Computed values

Crystal  Symmetry  Case  Method  Calculated energy band gap [eV]  experimental value
tetragonal InLiO2  I4_1/amd  +1.2% (001) biaxial strain  RPBE  1.70  unstrained InLiO2 (tetragonal, I41/amd): band gap = 4.0 eV (powder, UV-vis diffuse reflectance)
monoclinic ordered Sc0.5In0.25Al0.25N  P2/m  -  HSE06  2.62  -